{"compound": "rhombohedral Ag₂Mg₄Rh", "space_group": "R3̄m", "method": "r2SCAN meta-GGA", "remark": "metallic, and in good metals electrons carry most of the heat", "K/G": 2.39, "vl [km s⁻¹]": 4.48, "transverse acoustic velocity [km s⁻¹]": 2.32, "mean sound velocity vm [km s⁻¹]": 2.60, "ΘD [K]": 291, "minimal lattice thermal conductivity (k_min) [W/m·K]": 0.72}
{"compound": "orthorhombic In₆Mg₅Y", "space_group": "Immm", "method": "r2SCAN meta-GGA", "remark": "metallic, and in good metals electrons carry most of the heat", "K/G": 2.27, "vl [km s⁻¹]": 3.86, "transverse acoustic velocity [km s⁻¹]": 2.03, "mean sound velocity vm [km s⁻¹]": 2.27, "ΘD [K]": 237, "minimal lattice thermal conductivity (k_min) [W/m·K]": 0.54}
{"compound": "monoclinic Nb₂TaW₈", "space_group": "C2/m", "method": "r2SCAN meta-GGA", "remark": "metallic, and in good metals electrons carry most of the heat", "K/G": 2.25, "vl [km s⁻¹]": 5.13, "transverse acoustic velocity [km s⁻¹]": 2.71, "mean sound velocity vm [km s⁻¹]": 3.03, "ΘD [K]": 356, "minimal lattice thermal conductivity (k_min) [W/m·K]": 0.91}
{"compound": "monoclinic Ge₄Ir₃Rh", "space_group": "Pm", "method": "r2SCAN meta-GGA", "remark": "metallic, and in good metals electrons carry most of the heat", "K/G": 2.68, "vl [km s⁻¹]": 4.55, "transverse acoustic velocity [km s⁻¹]": 2.27, "mean sound velocity vm [km s⁻¹]": 2.55, "ΘD [K]": 304, "minimal lattice thermal conductivity (k_min) [W/m·K]": 0.81}
{"compound": "tetragonal BaLaNiO₄", "space_group": "I4mm", "method": "r2SCAN+U", "remark": "metallic, and in good metals electrons carry most of the heat", "K/G": 2.04, "vl [km s⁻¹]": 5.69, "transverse acoustic velocity [km s⁻¹]": 3.10, "mean sound velocity vm [km s⁻¹]": 3.46, "ΘD [K]": 428, "minimal lattice thermal conductivity (k_min) [W/m·K]": 1.1, "experimental value": "BaLaNiO4 (tetragonal K2NiF4 type, I4/mmm): Debye temperature 327 K (ceramic, calorimetric, low-temperature specific heat below 16 K)"}
{"compound": "rhombohedral Mg₂PdZn₃", "space_group": "R3̄m", "method": "r2SCAN meta-GGA", "remark": "metallic, and in good metals electrons carry most of the heat", "K/G": 1.64, "vl [km s⁻¹]": 5.27, "transverse acoustic velocity [km s⁻¹]": 3.05, "mean sound velocity vm [km s⁻¹]": 3.39, "ΘD [K]": 401, "minimal lattice thermal conductivity (k_min) [W/m·K]": 1.0}
{"compound": "tetragonal Rh₂YZr", "space_group": "P4/mmm", "method": "r2SCAN meta-GGA", "remark": "metallic, and in good metals electrons carry most of the heat", "K/G": 3.60, "vl [km s⁻¹]": 4.70, "transverse acoustic velocity [km s⁻¹]": 2.12, "mean sound velocity vm [km s⁻¹]": 2.39, "ΘD [K]": 267, "minimal lattice thermal conductivity (k_min) [W/m·K]": 0.70}
{"compound": "rhombohedral silver niobate (AgNbO₃)", "space_group": "R3c", "method": "r2SCAN meta-GGA", "K/G": 4.16, "vl [km s⁻¹]": 5.34, "transverse acoustic velocity [km s⁻¹]": 2.28, "mean sound velocity vm [km s⁻¹]": 2.58, "ΘD [K]": 333, "minimal lattice thermal conductivity (k_min) [W/m·K]": 1.0}
{"compound": "tetragonal Ba₃S₆Sc₂", "space_group": "I4/mmm", "method": "r2SCAN+rVV10", "K/G": 2.10, "vl [km s⁻¹]": 4.83, "transverse acoustic velocity [km s⁻¹]": 2.61, "mean sound velocity vm [km s⁻¹]": 2.91, "ΘD [K]": 287, "minimal lattice thermal conductivity (k_min) [W/m·K]": 0.62}
{"compound": "monoclinic Cu₂SY₄", "space_group": "C2/m", "method": "r2SCAN meta-GGA", "remark": "metallic, and in good metals electrons carry most of the heat", "K/G": 2.34, "vl [km s⁻¹]": 4.59, "transverse acoustic velocity [km s⁻¹]": 2.39, "mean sound velocity vm [km s⁻¹]": 2.68, "ΘD [K]": 277, "minimal lattice thermal conductivity (k_min) [W/m·K]": 0.63}
{"compound": "tetragonal PdPtV₂", "space_group": "P4/mmm", "method": "r2SCAN meta-GGA", "remark": "metallic, and in good metals electrons carry most of the heat", "K/G": 1.93, "vl [km s⁻¹]": 5.21, "transverse acoustic velocity [km s⁻¹]": 2.88, "mean sound velocity vm [km s⁻¹]": 3.21, "ΘD [K]": 395, "minimal lattice thermal conductivity (k_min) [W/m·K]": 1.0}
{"compound": "cubic Hf₃Pd₃Sb₄", "space_group": "I4̄3d", "method": "r2SCAN meta-GGA", "K/G": 2.57, "vl [km s⁻¹]": 4.25, "transverse acoustic velocity [km s⁻¹]": 2.15, "mean sound velocity vm [km s⁻¹]": 2.41, "ΘD [K]": 262, "minimal lattice thermal conductivity (k_min) [W/m·K]": 0.63}
{"compound": "tetragonal Ga₃La₂MgRh₄", "space_group": "P4̄m2", "method": "r2SCAN meta-GGA", "remark": "metallic, and in good metals electrons carry most of the heat", "K/G": 4.07, "vl [km s⁻¹]": 4.36, "transverse acoustic velocity [km s⁻¹]": 1.88, "mean sound velocity vm [km s⁻¹]": 2.12, "ΘD [K]": 236, "minimal lattice thermal conductivity (k_min) [W/m·K]": 0.63}
{"compound": "tetragonal InMgPt₆", "space_group": "P4/mmm", "method": "r2SCAN meta-GGA", "remark": "metallic, and in good metals electrons carry most of the heat", "K/G": 2.75, "vl [km s⁻¹]": 4.27, "transverse acoustic velocity [km s⁻¹]": 2.12, "mean sound velocity vm [km s⁻¹]": 2.37, "ΘD [K]": 283, "minimal lattice thermal conductivity (k_min) [W/m·K]": 0.76}
{"compound": "monoclinic potassium phthalimide (C₈H₄KNO₂)", "space_group": "P2₁/c", "method": "r2SCAN+rVV10", "K/G": 2.15, "vl [km s⁻¹]": 3.80, "transverse acoustic velocity [km s⁻¹]": 2.04, "mean sound velocity vm [km s⁻¹]": 2.27, "ΘD [K]": 303, "minimal lattice thermal conductivity (k_min) [W/m·K]": 0.88}
{"compound": "CsSr2Cl5", "space_group": "Immm", "method": "r2SCAN+rVV10", "K/G": 2.04, "vl [km s⁻¹]": 3.63, "transverse acoustic velocity [km s⁻¹]": 1.98, "mean sound velocity vm [km s⁻¹]": 2.20, "ΘD [K]": 210, "minimal lattice thermal conductivity (k_min) [W/m·K]": 0.43}